First-principles data

alpha-Li₃N, biaxially strained by -0.5% in the (0001) plane | PBEsol | unit-cell parameter a 3.591 Å | unit-cell parameter c 3.851 Å | density 1.345 g cm⁻³ | ⟨dNN⟩ 1.999 Å | minimum first-shell distance around Li 1.926 Å | longest Li–X distance (X = first-shell neighbor) 2.073 Å; vs observed: unstrained Li3N (P6/mmm): density 1.28 g/cm³; unstrained Li3N (α, P6/mmm): a = 3.648, c = 3.875 Å
1T-SnSe2 [P-3m1] | PBE+D3(BJ) | unit-cell parameter a 3.842 Å | unit-cell parameter c 6.008 Å | density 5.982 g cm⁻³ | ⟨dNN⟩ 2.731 Å | minimum first-shell distance around Sn 2.731 Å | longest Sn–X distance (X = first-shell neighbor) 2.731 Å; vs observed: a = 3.811 Å (CdI2 type (C6)), density 6.01 g/cm³ (trigonal)
vanadium cobalt bismuth antimonide (V₁₀CoBiSb₄) [I422, tetragonal] | PBE | unit-cell parameter a 10.11 Å | unit-cell parameter c 5.049 Å
gallium aluminum oxide (GaAlO₃) [R3c, rhombohedral] | PBE | unit-cell parameter a 4.937 Å | unit-cell parameter c 13.34 Å | density 5.120 g cm⁻³ | ⟨dNN⟩ 1.901 Å
lanthanum titanium ruthenium oxide (La₂TiRuO₆) [P4/mmm, tetragonal], at 8 gigapascals | r2SCAN | unit-cell parameter a 3.928 Å | unit-cell parameter c 7.692 Å | density 7.315 g cm⁻³ | ⟨dNN⟩ 2.078 Å | minimum first-shell distance around Ti 1.869 Å | longest Ti–X distance (X = first-shell neighbor) 1.964 Å
Fe3SnSi [R3m], +1% biaxial strain in the (0001) plane | PBE | unit-cell parameter a 5.177 Å | unit-cell parameter c 18.88 Å | density 7.147 g cm⁻³ | ⟨dNN⟩ 2.484 Å | minimum first-shell distance around Si 2.458 Å | longest Si–X distance (X = first-shell neighbor) 2.595 Å
cesium gadolinium silver telluride (CsGd₂Ag₃Te₅) [Cmcm, orthorhombic] | PBE+U | unit-cell parameter a 4.615 Å | length of lattice vector b 16.47 Å | unit-cell parameter c 18.78 Å; vs observed: a = 4.552, b = 16.255, c = 18.552 Å (293 K, diffraction, on the paper's own axes)
Ta₃SbO₁₀ [P4mm, tetragonal] | PBEsol | unit-cell parameter a 5.276 Å | unit-cell parameter c 9.420 Å | density 5.222 g cm⁻³ | ⟨dNN⟩ 1.904 Å